Calculated properties

Hf$_2$CoPtSi$_4$ in #6, +1.5% (001) biaxial strain
functional: DFT (PBE)
mean density of states in a window of roughly ±0.2 eV centred on E$_F$: 0.407 states/eV per atom

ScYAlN3 in P3m1
functional: DFT (LDA)
bulk modulus: 215 GPa

sphalerite-type cadmium selenide
functional: Stillinger-Weber (force field)
cell volume per atom: 27.7 A^3/atom
measured: CdSe (P63mc): volume 28.05 Å³/atom (diffraction)

Sr$_2$HfTiO$_6$ in #12
functional: DFT (r2SCAN)
remark: doubtful
electron effective mass m*: 0.78 m₀

Hf$_2$GeSiO$_8$ in #6
functional: SCAN
remark: doubtful: it includes the strain energy of another functional's geometry
formation enthalpy: -3.03 eV/atom

ordered In$_{0.5}$Al$_{1.5}$O$_3$ in #146, +2.4% (0001) biaxial strain
functional: DFT (PBEsol)
electron effective mass m*: 0.33 m₀

KLiTaNbO$_6$ in #146
functional: DFT (PBEsol)
cell volume per atom: 12.4 A^3/atom

In$_2$O$_3$ (indium oxide) in #60
functional: DFT (r2SCAN)
cell volume per atom: 12.4 A^3/atom
measured: In2O3 (R-3c): volume 12.61 Å³/atom (diffraction)

stishovite (SiO2) in P42/mnm, at 6 GPa
functional: non-SCC DFTB (tight binding)
cell volume per atom: 7.4 A^3/atom
measured: SiO2 (P42/mnm) at ambient pressure: volume 7.77 Å³/atom (300 K, diffraction)

ordered Hf$_{0.2}$Ti$_{0.8}$N in #87
functional: PET-OMat-S (machine-learned potential)
lowest q = 0 optical phonon frequency ν$_{opt}$ (minus sign if imaginary): 156.6 1/cm

Li$_2$SnF$_6$ (lithium hexafluorostannate) in #162, +1% strain applied along the [11$\bar{2}$0] axis
functional: hybrid DFT (HSE06)
calculated VBM–CBM gap: 7.33 eV

Ag2GaAlTe4 in I-4
functional: DFT (PBE)
electron effective mass m*: 0.07 m₀

WSe$_2$ (tungsten diselenide), two-dimensional (2D) nanosheet
functional: SCAN
lowest q = 0 optical phonon frequency ν$_{opt}$ (minus sign if imaginary): 182.0 1/cm

LuBiAl$_2$O$_6$ in #123
functional: MACE-MPA-0 (machine-learned potential)
lowest q = 0 optical phonon frequency ν$_{opt}$ (minus sign if imaginary): -255.4 1/cm

fluorite-type magnesium fluoride
functional: PBE+D3
cell volume per atom: 10.2 A^3/atom
measured: MgF2 (P42/mnm): volume 10.73 Å³/atom (diffraction)

GeO2 in C2/c, -0.5% biaxial strain in the (001) plane
functional: PET-OMAD-S (machine-learned potential)
E$_{strain}$: 0.161 meV per atom
avg. in-plane stress (+ = tension): -0.322 GPa